Calculated properties

With DFT-PBEsol, we obtain for Ga substituting for Ge (site 2 of 2) in PbGe3O8 (space group Immm) (1 in 6) a lattice constant a of 6.083 Å, a lattice constant b of 6.435 Å, a lattice constant c of 6.554 Å, a mean distance from the doped site to its 6 nearest neighbours of 1.983 Å and a change in volume per atom of 1.080 %.

Calculations on Cu3FeSb2 (space group P4mm) with DFT-PBE yield a lattice constant a of 3.964 Å, a lattice constant c of 6.295 Å, a density of 8.225 g/cm³, a mean distance to the nearest neighbour of 2.621 Å and a mean distance from Fe to its 9 nearest neighbours of 2.711 Å.

With DFT-PBEsol, we obtain for ordered Cd0.5Zn0.5Te (space group P3m1) a lattice constant a of 4.434 Å and a lattice constant c of 21.89 Å.

Calculations on ordered GeS0.5Se0.5 (space group P21/m) with rVV10 yield a lattice constant a of 4.501 Å, a lattice constant b of 3.829 Å and a lattice constant c of 10.96 Å.

Calculations on a P substitutional on Si (site 5 of 5) in ordered Ge0.375Si0.625 (space group P1) (1 in 20) with DFT-PBEsol yield a lattice constant a of 3.945 Å, a lattice constant b of 6.308 Å, a lattice constant c of 7.345 Å, a mean distance from the doped site to its 4 nearest neighbours of 2.337 Å and a change in volume per atom of -0.570 %.

With DFT-PBE, we obtain for HfZrO4 (space group P21/m) a lattice constant a of 5.261 Å, a lattice constant b of 3.613 Å, a lattice constant c of 7.222 Å, a density of 8.074 g/cm³, a mean distance to the nearest neighbour of 2.075 Å and a β of the conventional cell of 90.03 °.

With PBE+D3(BJ), we obtain for a Ta substitutional on W (site 3 of 3) in ordered WS1.5Se0.5 (space group P-6m2) (8.33% Ta) a lattice constant a of 3.199 Å, a lattice constant c of 24.34 Å, a mean distance from the doped site to its 6 nearest neighbours of 2.446 Å and a change in volume per atom of 0.042 %.

Calculations on Zr5C2N3 (space group R-3m) with DFT-PBE yield a lattice constant a of 3.285 Å and a lattice constant c of 40.19 Å.

Calculations on NbVO4 (space group I41md) with DFT-PBEsol yield a lattice constant a of 6.625 Å, a lattice constant c of 5.887 Å, a density of 5.343 g/cm³, a mean distance to the nearest neighbour of 1.948 Å and a shortest distance between two atoms of 1.941 Å.

With rev-vdW-DF2, we obtain for a Br substitutional on Te (site 5 of 7) in GeBiSb3Te7 (space group P3m1) (3.57% Br) a lattice constant a of 4.346 Å, a lattice constant c of 23.57 Å, a mean distance from the doped site to its 6 nearest neighbours of 3.159 Å and a change in volume per atom of 0.192 %.

Calculations on Mg2AsBr (space group R-3m) with DFT-PBE yield a lattice constant a of 4.048 Å, a lattice constant c of 19.73 Å, a density of 3.619 g/cm³, a mean distance to the nearest neighbour of 2.762 Å and a mean distance from Br to its 6 nearest neighbours of 3.106 Å.

With DFT-PBEsol, we obtain for a Si substitutional on Al (4-fold site) in Al2CS (space group P3m1) (1 in 18) a lattice constant a of 3.430 Å, a lattice constant c of 6.021 Å, a mean distance from the doped site to its nearest neighbour of 1.793 Å and a change in volume per atom of -0.465 %.

Calculations on a Sb substitutional on Se (site 3 of 3) in ZrSnSSe3 (space group P3m1) (under +2.4% of biaxial strain in the (0001) plane, 16.7% Sb) with rev-vdW-DF2 yield a lattice constant a of 3.873 Å, a lattice constant c of 11.89 Å, a mean distance from the doped site to its 3 nearest neighbours of 3.042 Å and a change in volume per atom of -0.789 %.

With DFT-PBE, we obtain for a Sb substitutional on Si in β-silicon nitride (1 in 12) a lattice constant a of 7.763 Å, a lattice constant c of 2.986 Å, a mean distance from the doped site to its 4 nearest neighbours of 2.051 Å and a change in volume per atom of 4.600 %.

Calculations on Br substituting for S (site 3 of 4) in a sheet of Hf3S4Se2 (1 in 12) with DFT-PBE yield a lattice constant a of 3.685 Å, a lattice constant b of 19.15 Å, a height between the outermost atoms of 3.301 Å, a mean distance from the doped site to its 3 nearest neighbours of 2.843 Å and a change in area per atom of -0.140 %.

Calculations on an As substitutional on Ge (next to 2 Ge and 2 Si) in ordered Si0.5Ge0.5 (space group I-4m2) (under -0.8% of biaxial strain in the (001) plane, 1 in 15) with DFT-PBEsol yield a lattice constant a of 3.891 Å, a lattice constant c of 16.81 Å, a mean distance from the doped site to its 4 nearest neighbours of 2.453 Å and a change in volume per atom of 0.079 %.

Calculations on Ba2TiTaO6 (space group P4/mmm) with DFT-PBEsol yield a lattice constant a of 4.038 Å and a lattice constant c of 8.093 Å.

Calculations on a Ti substitutional on Y in yttrium pyrogermanate (space group C2/m) (1 in 6) with DFT-PBEsol yield a lattice constant a of 6.883 Å, a lattice constant b of 8.955 Å, a lattice constant c of 4.916 Å, a mean distance from the doped site to its 6 nearest neighbours of 2.064 Å and a change in volume per atom of -3.485 %.

With DFT-PBEsol, we obtain for cadmium stannate (space group Pbam) a lattice constant a of 5.589 Å, a lattice constant b of 9.953 Å, a lattice constant c of 3.207 Å, a density of 7.587 g/cm³, a mean distance to the nearest neighbour of 2.136 Å and a mean distance from Sn to its 6 nearest neighbours of 2.097 Å. Measurements on it find a = 5.546, b = 9.888, c = 3.193 Å (diffraction, on the paper's own axes).

With DFT-r2SCAN, we obtain for cubic cesium lead chloride (space group Pm-3m) a lattice constant a of 5.673 Å, a density of 4.060 g/cm³, a mean distance to the nearest neighbour of 3.072 Å and a mean distance from Pb to its 6 nearest neighbours of 2.837 Å. Experimentally, it has a = 5.599 Å (cubic perovskite, above 47 C) and a density of 4.168 g/cm³ (cubic perovskite, 323 K, X-ray density).

With DFT-r2SCAN, we obtain for LuRh3B2 (space group P6/mmm) a lattice constant a of 5.338 Å, a lattice constant c of 3.128 Å, a density of 10.87 g/cm³, a mean distance to the nearest neighbour of 2.343 Å and a mean distance from Lu to its 20 nearest neighbours of 3.093 Å.

With PBE+D3(BJ), we obtain for a P substitutional on Se (next to 3 W) in ordered W0.5Mo0.5SeTe (space group Imm2) (12.5% P) a lattice constant a of 3.395 Å, a lattice constant b of 26.35 Å, a lattice constant c of 5.841 Å, a mean distance from the doped site to its 3 nearest neighbours of 2.410 Å and a change in volume per atom of -1.334 %.

With DFT-PBEsol, we obtain for MgCu2GeTe4 (space group I-4) a lattice constant a of 6.054 Å and a lattice constant c of 12.15 Å.

Calculations on AlInO3 (space group R3c) with DFT-PBEsol yield a lattice constant a of 5.142 Å and a lattice constant c of 13.32 Å.